{"compound": "ScZn2GaAl", "space_group": "No. 44", "system": "keeping the LaZn2GaAl lattice", "method": "AM05", "density of states within about 0.2 eV of the Fermi level [states/eV per atom]": 0.308}
{"compound": "Na2BiIO6", "space_group": "No. 225", "method": "DFT-LDA", "remark": "doubtful", "hole mass (harmonic mean over directions) [m_e]": 0.584}
{"compound": "TlIn4I4Br", "space_group": "No. 71", "method": "HSE06 hybrid DFT", "remark": "doubtful", "electron effective mass [electron masses]": 0.29}
{"compound": "HfZrMoRh", "space_group": "P4mm", "method": "r2SCAN+SOC", "density of states within about 0.2 eV of the Fermi level [states/eV per atom]": 0.774}
{"compound": "Bi4O7", "space_group": "No. 2", "system": "(001) in-plane biaxial strain of +1%", "measured": "unstrained Bi4O7 (P-1): band gap 1.82 eV (powder, UV-vis diffuse reflectance)", "method": "HSE12+SOC", "computed smallest direct gap [eV]": 2.651}
{"compound": "ordered Zr0.5Ti0.5MoSi", "space_group": "No. 99", "method": "vdW-DF-cx", "density of states within about 0.2 eV of the Fermi level [states/eV per atom]": 0.657}
{"compound": "Pd2CuZn", "space_group": "No. 12", "method": "HSE06 hybrid DFT", "density of states within about 0.2 eV of the Fermi level [states/eV per atom]": 0.312, "mean Fermi velocity [10⁵ m/s]": 8.290}
{"compound": "CGe8Si3", "space_group": "No. 156", "method": "PET-OMAD-S (machine-learned potential)", "remark": "without LO-TO splitting", "highest zone-center phonon [cm⁻¹]": 610}
{"compound": "Sc3In2GaN6", "space_group": "No. 10", "method": "PET-OMAD-S (machine-learned potential)", "shear modulus (Hill average) [GPa]": 121.2, "Young's modulus (Hill average) [GPa]": 300.4, "Poisson's ratio (Hill average)": 0.239, "longitudinal speed of sound in a polycrystal [km/s]": 7.494, "transverse speed of sound in a polycrystal [km/s]": 4.389, "elastic Debye temperature [K]": 643.9}
{"compound": "VTaNbC3", "space_group": "No. 44", "method": "HSE06 hybrid DFT", "density of states within about 0.2 eV of the Fermi level [states/eV per atom]": 0.350}
{"compound": "Sc3CuAl2", "space_group": "No. 123", "method": "SevenNet-l3i5 (machine-learned potential)", "shear modulus (Hill average) [GPa]": 24.95, "Young's modulus (Hill average) [GPa]": 68.09, "elastic constant C11 [GPa]": 115.3, "elastic constant C12 [GPa]": 61.42, "elastic constant C13 [GPa]": 78.90, "elastic constant C33 [GPa]": 87.10}
{"compound": "Mg2Pt3As", "space_group": "No. 166", "system": "keeping the Mg2Ni3As lattice", "method": "SevenNet-0 (machine-learned potential)", "lowest optical phonon at the zone centre (negative if imaginary) [cm⁻¹]": -93.36}